Simulation summary

Compound & Space group & Case & Method & Remark & Result & experimental value \\
\hline
Bi2 K1 Li1 O6 & R3, rhombohedral & in the unit cell of KLiNb$_{2}$O$_{6}$ & DFT (PBEsol) & - & calculated bandgap 0.5 eV & - \\
Ag5 Cu1 Ga1 Sn1 & Pmm2, orthorhombic & at 7.5 GPa & DFT (PBE) & - & density of states within about 0.2 eV of the Fermi energy 0.267 states/eV per atom & - \\
layered perovskite Sr$_{2}$TiO$_{4}$ & - & biaxial ε$_{∥}$ = -0.75%, (100) plane & r2SCAN meta-GGA & - & calculated bandgap 2.4 eV & unstrained Sr2TiO4 (I4/mmm): band gap = 3.52 eV (powder, 295 K, diffuse reflectance) \\
O4 Ta1 Y1 & P-4m2, tetragonal & - & MACE-MPA-0 (machine-learned potential) & without LO-TO splitting & maximum zone-center phonon frequency (no LO-TO splitting) 655 cm⁻¹ & O4 Ta1 Y1 (M fergusonite (monoclinic)): highest zone-centre phonon = 825 cm⁻¹ (Raman-active modes only, Raman spectroscopy) \\
Hf1 Se2 & Pa-3, cubic & - & HSE06 hybrid DFT & - & calculated minimum vertical band gap 0.796 eV & Hf1 Se2 (1T, P-3m1): smallest direct gap = 2.02 eV (reflectivity) \\
As3 Mg6 P1 & R-3m, rhombohedral & - & DFT-LDA & - & electron effective mass 0.29 m₀ & - \\
Ga2 P3 Tl1 & I-4m2, tetragonal & - & DFT-LDA & without LO-TO splitting & maximum zone-center phonon frequency (no LO-TO splitting) 357 cm⁻¹ & - \\
HfZr2Ti2N5 & R3m & +1.5% biaxial strain in the (0001) plane, other dimensions held & DFT (PBE) & - & density of states within about 0.2 eV of the Fermi energy 0.389 states/eV per atom & - \\
AgCuO & Cmme & - & DFT (PBEsol) & - & E$_{f}$ -0.3 eV per atom & - \\
cubic perovskite BaTiO$_{3}$ & - & - & HSE06 hybrid DFT & - & calculated minimum vertical band gap 3.239 eV & band gap = 3.41 eV (thermal gap from high-temperature equilibrium conductivity (above 600 C), conductivity minimum vs PO2) \\
Ge2 S1 Se1 & P2$_{1}$/m, monoclinic & - & rev-vdW-DF2 & - & energy relative to the Pmn21 ordering -0.339 meV per atom & - \\
cubic perovskite SrNbO$_{3}$ & - & - & DFT (PBEsol) & - & volume per atom 13 A^3/atom & SrNbO3 (Pnma): volume = 13.07 Å³/atom (diffraction) \\
Hf1 O4 Ti1 & Pc, monoclinic & uniaxially strained by +0.75% along [001] & DFT (PBEsol) & - & hole conductivity effective mass (directional harmonic mean) 1.133 m₀; total energy per atom referenced to zero strain 0.532 meV per atom; tension-positive uniaxial stress 2.399 GPa & - \\
Ni4 Pt1 Ru1 Si6 & I-42m, tetragonal & - & DFT-LDA & - & unit cell dimension a 5.298 Å; length of lattice vector c 11.23 Å; crystal density 7.372 g/cc; ⟨d$_{NN}$⟩ 2.306 Å & - \\
L12 NbZn$_{3}$ & - & - & DFT (PBE) & - & second-order elastic constant C$_{44}$ 87.39 GPa; Poisson's ratio (Voigt–Reuss–Hill average) 0.254; isotropic aggregate V$_{P}$ 5.234 km s⁻¹; isotropic aggregate V$_{S}$ 3.006 km s⁻¹; θ$_{D}$ from elastic constants 400.1 K & - \\
Co3 Mn2 Pt3 & Pmm2, orthorhombic & - & DFT-LDA & - & magnetic moment per atom 1.3 μB per atom & - \\
Bi2 Se1 Te2 & - & sheet & RPBE & - & ionization energy 5.4 eV & - \\
delta-TiH2 & Fm-3m & - & DFT-LDA & - & density of states within about 0.2 eV of the Fermi energy 0.558 states/eV per atom; avg. Fermi velocity v$_{F}$ 1.960 10⁵ m/s & - \\
Al2 Ga1 P3 & P3m1, trigonal & - & DFT (PBEsol) & - & crystal density 2.949 g/cc; ⟨d$_{NN}$⟩ 2.362 Å; unit cell dimension a 3.860 Å; length of lattice vector c 9.451 Å; mean distance d$_{avg}$ of the 4 nearest atoms from the P site 2.364 Å & - \\
B2 ScPt & Pm-3m & - & r2SCAN meta-GGA & - & compression modulus 150 GPa & - \\
Ag1 Co4 Cu3 & I4/mmm, tetragonal & uniaxially strained by +0.8% along [001] & EAM (force field) & - & total energy per atom referenced to zero strain 0.151 meV per atom; tension-positive uniaxial stress 0.500 GPa & - \\
Ge1 S8 Sn3 & - & sheet, uniaxial strain of +3% parallel to the shortest primitive vector & DFT (PBE) & - & calculated bandgap 1.1 eV & - \\
P1 S1 Te2 Y2 & P-3m1, trigonal & at 8 GPa & r2SCAN meta-GGA & - & density of states within about 0.2 eV of the Fermi energy 0.741 states/eV per atom & - \\
N4 Nb3 Ta1 & P-6m2, hexagonal & biaxial ε$_{∥}$ = +1.5%, (0001) plane & DFT (PBE) & - & unit cell dimension a 3.002 Å; length of lattice vector c 11.49 Å; crystal density 9.551 g/cc; ⟨d$_{NN}$⟩ 2.248 Å; distance from tantalum to the closest atom in its first coordination shell 2.247 Å; distance from tantalum to the furthest atom in its first coordination sphere 2.247 Å & - \\